Calculated properties

When unstrained InP (F-43m) is measured, the volume is 25.03 Å³/atom (diffraction). When zinc-blende InP (F-43m) (+2.4% uniaxial strain along [110]) is calculated with r²SCAN+D3(BJ)-ATM, the average volume per atom is 26 A^3/atom.
We ran PET-OMAD-S (machine-learned potential) on GaAl2NAs2 (Imm2) and found that its softest optical mode frequency at q = 0 (negative if unstable) is 90.42 1/cm.
We ran HSE06 hybrid DFT on Pt3Li2 (P-3m1) and found that its average volume per atom is 14 A^3/atom.
We ran DFT (PBEsol) on Sr2H3Br (P-3m1) and found that its elastic modulus C33 is 67.39 GPa, its elastic modulus C44 is 25.69 GPa, its Poisson's ratio (Voigt–Reuss–Hill average) is 0.238, its aggregate compressional wave velocity VP is 4.178 km/s, its transverse elastic wave velocity in the polycrystal is 2.449 km/s and its Debye temperature from elastic wave velocities is 312.5 K.
When V5Sn (Cmmm) is calculated with r2SCAN meta-GGA, the near-Fermi-level density of states (DOS, window half-width ≈ 0.2 eV) is 0.864 states/eV per atom, the orientationally averaged unscreened plasma frequency is 2.989 eV and the ρ × λ (directional average) is 14.68 10⁻¹⁶ Ω m².
When Hf4C2SbP (P-6m2) is calculated with PET-OMat-S (machine-learned potential), the elastic modulus C44 is 105.3 GPa, the Poisson's ratio (Voigt–Reuss–Hill average) is 0.266, the aggregate compressional wave velocity VP is 4.957 km/s, the transverse elastic wave velocity in the polycrystal is 2.797 km/s and the Debye temperature from elastic wave velocities is 365.1 K.
When Cd6HgSe3Te4 (R3m) is calculated with Stillinger-Weber (force field), the average volume per atom is 31 A^3/atom.
When SnTiS2Se2 (C2) is calculated with PET-OMAD-S (machine-learned potential) (remark: doubtful: it relaxed to a cell whose proportions differ from the given one's by over 8%; without LO-TO splitting), the highest phonon wavenumber at q = 0 (without LO–TO splitting) is 427 1/cm.
When Ca2MgCo2 (Immm) (keeping the Ca2MgRh2 lattice) is calculated with r2SCAN meta-GGA, the magnetization M is 0.5 Bohr magnetons per atom.
We ran DFT (PBEsol) on Ti3V3MoW2Co3 (Imm2) and found that its ΔEf is -0.2 eV atom⁻¹.
We ran HSE12 on CaCu2O3 (Cmmm) and found that its computed energy band gap is 0.0 eV.
When Ge3Se4O2 (P1) (ε_biax = -1.2% in the (010) plane) is calculated with DD-r²SCANH, the computed energy band gap is 2.6 eV.
We ran DFT (PBEsol) on Cs2K3NaH4F2 (C2) (ε_biax = +1.5% in the (001) plane) (remark: without LO-TO splitting) and found that its highest phonon wavenumber at q = 0 (without LO–TO splitting) is 864 1/cm.
When MgHg4Se3Te2 (R3m) is calculated with PET-MAD-S 1.6 (machine-learned potential) (remark: metallic, and in good metals electrons carry most of the heat; the lattice part leaves out scattering by electrons, so may be too high), the softest optical mode frequency at q = 0 (negative if unstable) is 15.46 1/cm, the average lattice thermal conductivity at room temperature is 0.800 W/m·K, the basal-plane (⊥ c) lattice thermal conductivity at room temperature is 0.902 W/m·K and the average κL at room temperature (isotopically pure) is 0.805 W/m·K.
We ran HSE06 hybrid DFT on SrNi2Si2N (I4/mmm) (+3% [100] uniaxial strain) and found that its near-Fermi-level density of states (DOS, window half-width ≈ 0.2 eV) is 0.238 states/eV per atom, its strain energy per atom is 3.811 meV/atom and its uniaxial stress (+ tensile, − compressive) is 3.056 GPa.
We ran r2SCAN meta-GGA on AgBC4PN3 (R3m) and found that its orientationally averaged electronic relative permittivity εr,∞ is 2.732, its static refractive index n(0) averaged over directions is 1.653 and its birefringence (ne − no) is 0.227.
When YV2Al4 (I4/mmm) is calculated with DFT (PBEsol), the computed energy band gap is 0.0 eV.
When Zr5Co (P4/mmm) (shear strain of +1.5% between the [100] and [001] directions) is calculated with DFT (PBEsol) (remark: without LO-TO splitting), the highest phonon wavenumber at q = 0 (without LO–TO splitting) is 208 1/cm.
When InAl2SbAs2 (Cm) is calculated with r2SCAN meta-GGA, the average volume per atom is 27 A^3/atom.
We ran MACE-MPA-0+D3(BJ) (machine-learned potential) on Au2MgSiO4 (C2/m) and found that its softest optical mode frequency at q = 0 (negative if unstable) is 66.16 1/cm.
When TiCoSi (P6_3mc) is calculated with LAK, the near-Fermi-level density of states (DOS, window half-width ≈ 0.2 eV) is 0.813 states/eV per atom.
When Lu3CuO6 (P-1) is calculated with HSE12, the average volume per atom is 12 A^3/atom.
We ran DFT (PBEsol) on Ti2ZnSn (P4/mmm) and found that its elastic modulus C13 is 94.11 GPa, its elastic modulus C33 is 181.1 GPa, its elastic modulus C44 is 104.2 GPa, its Poisson's ratio (Voigt–Reuss–Hill average) is 0.263, its aggregate compressional wave velocity VP is 5.492 km/s and its transverse elastic wave velocity in the polycrystal is 3.117 km/s.
When RaCaPd2O6 (P3m1) is calculated with r2SCAN meta-GGA, the static relative permittivity is 14.